First-principles data

Calculations on wurtzite Ga0.75Sc0.25N with B on 2.08% of the cation sites (stress-free, one quasi-random Ga35Sc12BN48 cell) with GGA-PBEsol (remark: not checked against measurements) yield a lattice constant a of 3.257 Å and a lattice constant c of 5.168 Å.

With r²SCAN, we obtain for orthorhombic Pca2_1 HfO2 with Y and Gd on 6.25% and 6.25% of the cation sites and compensating V_O on 3.12% of the O sites (stress-free, Hf28Y2Gd2O62 SQS supercell, one configuration) (remark: not checked against measurements) a lattice constant a of 5.269 Å, a lattice constant b of 5.072 Å and a lattice constant c of 5.128 Å.

Calculations on layered hexagonal (held flat) ZnO with Sc on 4.17% of the cation sites and compensating vacancies on 2.08% of the cation sites (stress-free, one quasi-random Zn45Sc2O48 cell) with r²SCAN yield a lattice constant a of 3.429 Å and a lattice constant c of 4.468 Å.

With r2SCAN+rVV10, we obtain for zinc blende AlN doped with 29.2% Sc on the cation sites (stress-free, Al34Sc14N48 SQS supercell, one configuration) a lattice constant a of 4.510 Å.

With r2SCAN+rVV10, we obtain for the RP-type layered perovskite Ca2ZrO4 ((001) epilayer with +2% biaxial strain, Pbca structure, axes follow the ideal RP unit cell, labeled so that a ≤ b) (remark: not checked against measurements) a lattice constant a of 4.131 Å, a lattice constant b of 4.131 Å, a lattice constant c of 11.579 Å, a volume per formula unit of 98.80 Å³ and a mean bond angle at the anions that join octahedra of 148.5 degrees.

With r2SCAN+rVV10, we obtain for layered hexagonal (held flat) GaN with Ge on 18.8% of the cation sites and compensating vacancies on 6.25% of the cation sites (stress-free, one quasi-random Ga36Ge9N48 cell) (remark: not checked against measurements) a lattice constant a of 3.280 Å and a lattice constant c of 4.696 Å.

With r²SCAN, we obtain for wurtzite AlN with Mg on 16.7% of the cation sites and Ti on 16.7% of the cation sites ((0001) film at -2% biaxial strain, one quasi-random Al32Mg8Ti8N48 cell) (remark: not checked against measurements) a lattice constant a of 3.126 Å and a lattice constant c of 5.100 Å.

With GGA-PBEsol, we obtain for perovskite-type SrTiO3 in which lanthanum replaces 1 of the strontium atoms and aluminum replaces 1 of the titanium atoms in 4 formula units (lowest arrangement found, (111) film at -2% biaxial strain, space group P1, pseudocubic axes a ≤ b ≤ c) (remark: not checked against measurements; for one orientation of the dopants) a lattice constant a of 3.812 Å, a lattice constant b of 3.820 Å, a lattice constant c of 3.846 Å, a volume per formula unit of 55.97 Å³, a mean bond angle at the anions that join octahedra of 168.7 degrees and a largest deviation of a cell angle from 90° of 1.5 degrees.

With r²SCAN, we obtain for wurtzite GaN with Sc on 25% of the cation sites ((0001) film at 0% biaxial strain, one quasi-random Ga36Sc12N48 cell) (remark: not checked against measurements) a lattice constant a of 3.273 Å and a lattice constant c of 5.206 Å.

Calculations on planar-constrained hexagonal h-AlN with 8.33% of the cations replaced by Ca and 8.33% by Ti (stress-free, Al40Ca4Ti4N48 SQS supercell, one configuration) with r2SCAN+rVV10 (remark: not checked against measurements) yield a lattice constant a of 3.361 Å and a lattice constant c of 4.227 Å.

Calculations on InTaS2 (space group P-6m2, hexagonal) with GGA-PBEsol yield a lattice constant a of 3.273 Å and a lattice constant c of 8.724 Å.

Calculations on polar orthorhombic (Pca21) HfO2 with La on 3.12% of the cation sites, Sc on 3.12% of the cation sites and compensating vacancies on 1.56% of the O sites (stress-free, one quasi-random Hf30LaScO63 cell) with r²SCAN (remark: not checked against measurements) yield a lattice constant a of 5.256 Å, a lattice constant b of 5.037 Å and a lattice constant c of 5.083 Å.

Calculations on planar-constrained hexagonal h-GaN with 16.7% of the cations replaced by Mg and 8.33% by Nb (stress-free, Ga36Mg8Nb4N48 SQS supercell, one configuration) with r2SCAN+rVV10 (remark: not checked against measurements) yield a lattice constant a of 3.381 Å and a lattice constant c of 4.560 Å.

With LDA, we obtain for Mg-Ta codoped zincblende GaN with 25% and 12.5% of the cations replaced, respectively (stress-free, Ga30Mg12Ta6N48 SQS supercell, one configuration) (remark: not checked against measurements) a lattice constant a of 4.551 Å.

With GGA-PBEsol, we obtain for NbRh (space group P2/m) (remark: the lattice has imaginary phonons at 295 K in one or more functionals) a lattice constant a of 4.8315 Å, a lattice constant b of 2.8202 Å and a lattice constant c of 6.9709 Å.

With r2SCAN+rVV10, we obtain for zinc blende Al0.67Sc0.33N with In on 8.33% of the cation sites (stress-free, one quasi-random Al28Sc16In4N48 cell) (remark: not checked against measurements) a lattice constant a of 4.580 Å.

Calculations on Al2Ti (space group Cmmm, orthorhombic) (a < b setting) with r²SCAN yield a lattice constant a of 3.9137 Å, a lattice constant b of 12.0748 Å and a lattice constant c of 3.9914 Å. As measured, Al2Ti (Cmmm) has a = 3.959, b = 12.094 Å (diffraction, on the paper's own axes).

Calculations on ZnO:Cd (33.3 cat%), layered hexagonal structure with the layers fixed flat (stress-free, Zn32Cd16O48 SQS supercell, one configuration) with r²SCAN (remark: not checked against measurements) yield a lattice constant a of 3.553 Å and a lattice constant c of 4.610 Å.

Calculations on Ca-substituted polar orthorhombic HfO2 with Ca on 6.25% of cation sites and 3.12% of the O sites vacant to compensate it ((001) growth plane, +2% biaxial strain, disorder represented by a single quasi-random Hf30Ca2O62 supercell) with GGA-PBEsol (remark: not checked against measurements) yield a lattice constant a of 5.343 Å, a lattice constant b of 5.122 Å and a lattice constant c of 5.022 Å.

With r2SCAN+rVV10, we obtain for polar orthorhombic (Pca21) HfO2 with Ba on 3.12% of the cation sites and compensating vacancies on 1.56% of the O sites ((001) film at 0% biaxial strain, one quasi-random Hf31BaO63 cell) (remark: not checked against measurements) a lattice constant a of 5.253 Å, a lattice constant b of 5.019 Å and a lattice constant c of 5.071 Å.

Calculations on polar orthorhombic (Pca21) HfO2 with Ce on 12.5% of the cation sites ((111) film at 0% biaxial strain, one quasi-random Hf28Ce4O64 cell) with GGA-PBEsol (remark: not checked against measurements) yield a lattice constant a of 5.262 Å, a lattice constant b of 5.076 Å and a lattice constant c of 5.108 Å.

Calculations on Nd-substituted polar orthorhombic HfO2 with Nd on 6.25% of cation sites and 1.56% of the O sites vacant to compensate it ((001) growth plane, +2% biaxial strain, disorder represented by a single quasi-random Hf30Nd2O63 supercell) with LDA (remark: not checked against measurements) yield a lattice constant a of 5.310 Å, a lattice constant b of 5.100 Å and a lattice constant c of 4.970 Å.

With r²SCAN, we obtain for LiGe (space group I41/a) a lattice constant a of 9.736 Å and a lattice constant c of 5.764 Å. Experimentally, it has a = 9.75, c = 5.78 Å.

Calculations on wurtzite Al0.75Sc0.25N with substitutional Mg (2.08% of cations) and substitutional O (2.08% of anions) (stress-free, Al35Sc12MgN47O SQS supercell, one configuration) with GGA-PBEsol (remark: not checked against measurements) yield a lattice constant a of 3.228 Å and a lattice constant c of 4.998 Å.

With r²SCAN, we obtain for zinc blende AlN with Mg on 12.5% of the cation sites and Sn on 12.5% of the cation sites (stress-free, one quasi-random Al36Mg6Sn6N48 cell) (remark: not checked against measurements) a lattice constant a of 4.478 Å.

With r²SCAN, we obtain for Al0.75Sc0.25N:Ga (16.7 cat%), layered hexagonal structure with the layers fixed flat (epitaxial constraint: wurtzite-phase (0001), biaxial strain -2%, single quasirandom configuration, Al28Sc12Ga8N48) (remark: not checked against measurements) a lattice constant a of 3.167 Å and a lattice constant c of 4.729 Å.

With GGA-PBEsol, we obtain for polar orthorhombic (Pca21) ZrO2 with Ca on 3.12% of the cation sites and Mo on 3.12% of the cation sites (stress-free, one quasi-random Zr30CaMoO64 cell) (remark: not checked against measurements) a lattice constant a of 5.261 Å, a lattice constant b of 5.054 Å and a lattice constant c of 5.077 Å.

With r²SCAN, we obtain for Gd-substituted polar orthorhombic Hf0.5Zr0.5O2 with Gd on 12.5% of cation sites and 3.12% of the O sites vacant to compensate it ((111) growth plane, +2% biaxial strain, disorder represented by a single quasi-random Hf14Zr14Gd4O62 supercell) (remark: not checked against measurements; the polar phase is strongly distorted) a lattice constant a of 5.311 Å, a lattice constant b of 5.147 Å and a lattice constant c of 5.174 Å.

Calculations on wurtzite ZnO with Be on 41.7% of the cation sites (stress-free, one quasi-random Zn28Be20O48 cell) with LDA (remark: not checked against measurements) yield a lattice constant a of 2.966 Å and a lattice constant c of 4.818 Å.

Calculations on Rh (space group Fm-3m, cubic) (at a fixed hydrostatic pressure of −2 GPa) with GGA-PBEsol yield a lattice constant a of 3.789 Å. In experiments on Rh (fcc, Fm-3m) at ambient pressure, a = 3.796 Å (293 K).

With RPBE, we obtain for ZnO (space group P63mc) (wurtzite structure) a lattice constant a of 3.320 Å and a lattice constant c of 5.356 Å.

With LDA, we obtain for planar-constrained hexagonal h-AlN with 33.3% of the cations replaced by Zn and 16.7% by Ta (stress-free, Al24Zn16Ta8N48 SQS supercell, one configuration) (remark: not checked against measurements) a lattice constant a of 3.354 Å and a lattice constant c of 4.358 Å.